Simulation summary

- monoclinic Ba2BiTaO6, Cs_Ba center, 1 out of 6: DFT (PBEsol) calculated widest gap near the Fermi level 2.741 eV, calculated gap between filled and empty levels 0.000 eV; vs observed: Ba2BiTaO6 (R-3): band gap = 3.2 eV (film, 40 nm, optical absorption)
- Hf2S3Se, Te substituting for Se in a sheet, 1 in 6: DFT (PBEsol) calculated widest gap near the Fermi level 0.596 eV, calculated gap between filled and empty levels 0.596 eV
- Cs2PbCrCl6 [I4/m]: HSE06 hybrid DFT density of states within about 0.4 eV of the Fermi level 0.003 states/eV per atom, largest spin moment on one atom 3.569 μB
- Pb8Sn2Se6TeS3 [Pm]: SOGGA energy of mixing from Pb4SnSe3Te2 and Pb4SnSe3S2 in the R3m structure 7.593 meV/atom
- Ag5Al4 [I4/mmm], (110) surface, 12.3 Å film: PBEsol+D3(BJ) (remark: doubtful: it includes the strain energy of another functional's geometry) surface energy 1.6 J/m²
- CoO8Cl2 [R-3], free-standing 2D crystal, number of layers: 2: DFT-LDA largest spin moment on one atom 2.544 μB
- RhAl8 [I4/mmm], (100)-oriented surface, 8.4 Å slab: DFT (PBEsol) surface energy 1.2 J/m²
- Sc4NiCu3 [P4/mmm], neutral Ni_Cu center (site 2 of 2), 32-atom supercell, referenced to the pure elements: r2SCAN meta-GGA formation energy -0.4 eV
- Zr6AuSn [Pm-3], Cd_Sn center, 1 out of 4: AM05 density of states within about 0.4 eV of the Fermi level 0.916 states/eV per atom
- Ba2CaIn2Sb4 [C2/m]: HSE06 hybrid DFT density of states within about 0.2 eV of the Fermi level 0.170 states/eV per atom
- TiVO4 [P2_1/m], (010)-oriented surface, 7.3 Å slab: HSE06 hybrid DFT calculated band gap 2.4 eV
- Ba2GaSnAs [P2_1/m], (010)-oriented surface, 6.9 Å slab: HSE06 hybrid DFT calculated band gap 0.2 eV
- Li2WF6 [P-31m], neutral O_i center, 27-atom supercell, referenced to the pure elements: rVV10 (remark: doubtful: it includes the strain energy of another functional's geometry) formation energy -3.2 eV
- K2SiAsP [Ima2]: MACE-MPA-0+D3(BJ) (machine-learned potential) bulk modulus 32 GPa
- TiMnPtAl [F-43m], (110)-oriented surface, 4.2 Å slab: r²SCAN+rVV10 (remark: doubtful) largest spin moment on one atom 3.764 μB
- RuCo5Al6 [Cmmm], (010)-oriented surface, 6.0 Å slab: r2SCAN meta-GGA mean distance to the nearest neighbour 2.440 Å, distance between the film's outermost nuclei 4.172 Å, shortest distance between two atoms 2.392 Å
- Na2SrSnCl6 [R3], neutral Sr_Na center (site 1 of 2), 30 atoms per supercell: OFR2 net spin moment of the cell 1 μB, largest spin moment on one atom 0.372 μB
- BaZrP2 [R-3m], neutral V_Ba center, 28-atom supercell, referenced to the pure elements: r2SCAN meta-GGA formation energy 4.1 eV
- W2RuPt [I4/mmm], (100) surface, 5.8 Å film: DFT (PBEsol) density of states within about 0.2 eV of the Fermi level 1.048 states/eV per atom
- CaOCl [C2/m], sheet, 1 layer: r²SCAN+D3(BJ)-ATM (remark: doubtful) electron effective mass 0.84 electron masses
- SrCa2YSe4 [P2/m], neutral Sr_i center, 32 atoms per supercell: mBEEF density of states within about 0.4 eV of the Fermi level 0.324 states/eV per atom
- Cr6AlP [Pm-3]: BEEF-vdW density of states within about 0.4 eV of the Fermi level 0.729 states/eV per atom
- Ta4BP [I422]: r2SCAN meta-GGA volume 15 Å³ per atom
- DyNi2P2 [I4/mmm], (100)-oriented surface, 3.8 Å slab: DFT (PBEsol) mean distance to the nearest neighbour 2.295 Å, distance between the film's outermost nuclei 2.094 Å, shortest distance between two atoms 2.179 Å
- Ti5Ru6Al [Immm]: HSE12s calculated band gap 0.0 eV
- TlCdZrF7 [Cmcm], Au_Cd center, 1 out of 4: HSE06 hybrid DFT lattice constant a 6.818 Å, lattice constant b 11.46 Å, lattice constant c 8.473 Å, mean distance from the doped site to its 7 nearest neighbours 2.386 Å, change in volume per atom 0.404 %
- Hf2CoAu [P2_1/m], (010)-oriented surface, 6.2 Å slab: HSE06 hybrid DFT (remark: doubtful: it includes the strain energy of another functional's geometry) surface energy 2.1 J/m²
- La2Pt4NiGa3 [C222], Pb_Ga center (5-fold site), 1 out of 9: r2SCAN meta-GGA lattice constant a 5.896 Å, lattice constant b 5.951 Å, lattice constant c 11.00 Å, mean distance from the doped site to its 5 nearest neighbours 2.777 Å, change in volume per atom 2.033 %
- KInSe [Cmcm], (100)-oriented surface, 12.1 Å slab: DFT (PBEsol) (remark: doubtful) work function 3.0 eV
- Hf2GeSiO8 [Cmm2], V substituting for Si, 1 in 4: r2SCAN meta-GGA lattice constant a 6.461 Å, lattice constant b 6.487 Å, lattice constant c 6.073 Å, mean distance from the doped site to its 6 nearest neighbours 1.938 Å, change in volume per atom 1.299 %
- Hf4InC2Sb [P-6m2], (11-20) surface, 5.0 Å film: HSE06 hybrid DFT calculated band gap 0.0 eV
- HfSn2SiO8 [Immm]: r2SCAN meta-GGA density 7.118 g/cm³, mean distance to the nearest neighbour 1.907 Å, lattice constant a 6.156 Å, lattice constant b 6.532 Å, lattice constant c 6.636 Å, mean distance from Sn to its 6 nearest neighbours 2.059 Å